Calculated properties

compound, method, f ion's valence in the Hubbard-I limit, "energy to bring an electron from the filled bands into the f shell, in the Hubbard-I limit [eV]"
ThCr2Si2-type Ir2PrSi2, "the Hubbard-I limit (on PBEsol, with multiplets scaled to measurement)", 3, 2.8